Within GLLB-SC, rhombohedral SrPbSe2 in R-3m, #166 (using the BaPbSe2 cell parameters) is found to have a calculated band gap Eg of 2.87 eV. B20 RuGe (biaxially strained by +0.75% in the (111) plane) was studied in HSE06, where its calculated band gap Eg equals 0.61 eV. In the lab, unstrained RuGe (B20 cubic, P213) shows a band gap of 0.15 eV (ceramic, electrical resistivity). Within HSE06, tetragonal Hf2MoAu in P4/mmm, #123 is found to have a calculated band gap Eg of 0.00 eV. 3R-CuInO2 (+0.5% strain applied along the [0001] axis) was studied in evGW@r2SCAN, where its calculated band gap Eg equals 2.07 eV. trigonal Sr2PbSe3 in P-3m1, #164 was studied in r2SCAN0, where its calculated band gap Eg equals 3.37 eV. Within LDA, rhombohedral Sc2ZnSnO6 in R3, #146 (+1% strain applied along the [0001] axis) is found to have a calculated band gap Eg of 2.97 eV. rhombohedral BeCdZn2O4 in R3m, #160 was studied in r2SCAN+D3(BJ)-ATM, where its calculated band gap Eg equals 0.88 eV. Within HSE06, monoclinic CoZnSi in P2_1/m, #11 (using the CoAlSi cell parameters) is found to have a calculated band gap Eg of 0.00 eV.